DFT results

crystal	symmetry	case	theory	remark	result	lab value
Ag2Cu2Al7In	Fmm2	-	hybrid DFT (HSE06)	-	density of states within about 0.4 eV of the Fermi energy 0.237 states/eV per atom; ω$_{max}$(Γ) of the simulation cell 305.5 cm^-1; formation energy referenced to the P4/mmm phases of AgCuIn$_{4}$ and AgCuAl$_{4}$ 25.16 meV/atom	-
beta-WB	Cmcm	+0.5% uniaxial strain along [001]	PET-MAD-S 1.6 (machine-learned potential)	-	lowest optical-branch frequency at the BZ center (negative for an imaginary mode) 144.9 cm^-1	-
Ba4Au2CuAgAs4	Imm2	-	rMS-RPBEl	doubtful: it includes the strain energy of another functional's geometry	formation energy referenced to the P$\bar{6}$m2 phases of Ba$_{2}$AuCuAs$_{2}$ and Ba$_{2}$AuAgAs$_{2}$ -2.050 meV/atom	-
vacancy-ordered double perovskite rubidium hexachloroplatinate	Fm-3m	-	hybrid DFT (HSE06)	-	calculated E$_{g}$^dir 3.464 eV	-
YTiRu$_{2}$	P4/mmm	-	vdW-DF-cx	-	density of states within about 0.2 eV of the Fermi energy 0.465 states/eV per atom; average Fermi velocity 6.052 10⁵ m/s	-
L12 TiCo$_{3}$	-	under biaxial strain of -1.2% in the (111) plane	MEAM (force field)	-	strain energy 4.066 meV/atom; direction-averaged in-plane stress σ$_{ip}$ (positive for tension) -4.749 GPa	-
Hg$_{2}$AsI$_{2}$	P$\bar{1}$	-	rVV10	without LO-TO splitting	highest optical phonon frequency at Γ 225 cm^-1	-
B$_{2}$PSb	R3m	under biaxial strain of +1.5% in the (0001) plane	DFT (r2SCAN)	-	strain along the (0001) plane normal -0.342 %	-
MoRu3Al2	P4/mmm	-	DFT (r2SCAN)	-	cell parameter a 3.011 Å; unit-cell edge length c 9.115 Å; crystal density 9.106 g/cm3; average nearest-neighbor distance 2.598 Å; mean Ru–neighbor distance (13 nearest neighbors) 2.767 Å	-
MgHgZn$_{2}$Te$_{4}$	I$\bar{4}$2m	-	AM05	-	reciprocal of the direction-averaged inverse hole effective mass 0.200 m_0	-
Na2LiAg3C6	R32	-	PET-OMat-S+D3(BJ) (machine-learned potential)	-	V/N 19 Å^3/atom	-
BaMgAl$_{3}$	I$\bar{4}$m2	-	DFT-PBEsol	-	lowest optical-branch frequency at the BZ center (negative for an imaginary mode) 107.1 cm^-1; 300 K lattice-scattering resistivity in the basal plane 18.22 μΩ-cm; c-axis resistivity due to electron-phonon scattering at 300 K 36.47 μΩ-cm; λ$_{e}$-ph 0.292; electronic MFP λ$_{e}$ (T = 300 K) 10.71 nm	-
Ti$_{2}$NbCoIr$_{2}$Al$_{6}$	Amm2	-	SevenNet-l3i5 (machine-learned potential)	doubtful: it relaxed to a cell whose proportions differ from the given one's by over 8%	V/N 15 Å^3/atom	-
AgInTe$_{2}$	R3m	-	DFT (r2SCAN)	-	crystal density 5.787 g/cm3; average nearest-neighbor distance 2.774 Å; cell parameter a 4.619 Å; unit-cell edge length c 22.27 Å; avg. NN distance at the Ag site (4 neighbors) 2.776 Å	AgInTe2 (chalcopyrite, I-42d): density = 6.12 g/cm³ (X-ray)
ordered In$_{0.6}$Ga$_{0.4}$P	I$\bar{4}$m2	-	DFT-PBEsol	doubtful	⟨ε$_{∞}$⟩ 11.28; mean κ$_{lat}$ (T = 300 K) 37.53 W/mK; in-plane (⊥ c) lattice thermal conductivity at 300 K 43.00 W/mK; isotopically pure lattice thermal conductivity κ$_{pure}$ at 300 K, averaged over x, y and z 38.49 W/mK; n$_{∞}$ (orientational average) 3.359	-
Sr$_{2}$SnO$_{2}$SeS	Cm	under biaxial strain of -0.5% in the (100) plane	DFT (r2SCAN)	-	V/N 21 Å^3/atom	-
Sr2Ni2Si5Ge	Amm2	at 2 GPa	DFT (r2SCAN)	-	density of states within about 0.2 eV of the Fermi energy 0.289 states/eV per atom	-
ScGa$_{2}$AlN$_{4}$	P3m1	-	PET-OMat-S (machine-learned potential)	-	elastic stiffness constant C$_{44}$ 52.18 GPa; isotropic Poisson ratio (VRH) 0.297; polycrystalline longitudinal sound velocity 7.519 km/s; polycrystalline transverse sound velocity 4.043 km/s; Debye temperature (elastic) 584.0 K	-
Cd$_{2}$Sc$_{3}$InO$_{8}$	R$\bar{3}$m	under biaxial strain of -1.2% in the (0001) plane	DFT-PBEsol	-	V/N 13 Å^3/atom	-
matlockite-type PbFI	-	-	DFT (r2SCAN)	-	lowest optical-branch frequency at the BZ center (negative for an imaginary mode) 36.15 cm^-1	-
CaZn7O8	P3m1	+2.25% biaxial strain in the (10-10) plane, other dimensions held	DFT-PBEsol	doubtful	⟨ε$_{∞}$⟩ 4.949; n$_{∞}$ (orientational average) 2.225	-
Ti3Rh2Ag	P4/mmm	-	DFT (r2SCAN)	-	V/N 16 Å^3/atom	-
cubic perovskite CsHgF$_{3}$	Pm$\bar{3}$m	under biaxial strain of -1.2% in the (111) plane	HSE06@PBE	-	calculated E$_{g}$^dir 4.987 eV	-
zinc-blende InSb	F$\bar{4}$3m	-	DFT-PBEsol	-	V/N 35 Å^3/atom	volume = 33.98 Å³/atom (diffraction)